First-principles data

## monoclinic CuLi<sub>4</sub>Cl<sub>5</sub> [C2/m]
DFT-PBEsol results
magnetic moment: 0.0 μ_B/atom

## hexagonal Sn<sub>2</sub>YCsS<sub>6</sub> [P6<sub>3</sub>/mcm]
DFT-PBE results
V/N: 33 A^3/atom

## rhombohedral CrO<sub>2</sub>H [R-3m]
r2SCAN+U results
calculated lowest direct bandgap: 3.36 eV

## ellisite (Tl<sub>3</sub>AsS<sub>3</sub>)
rev-vdW-DF2 results
V/N: 27 A^3/atom
experiment: volume 26.41 Å³/atom (diffraction)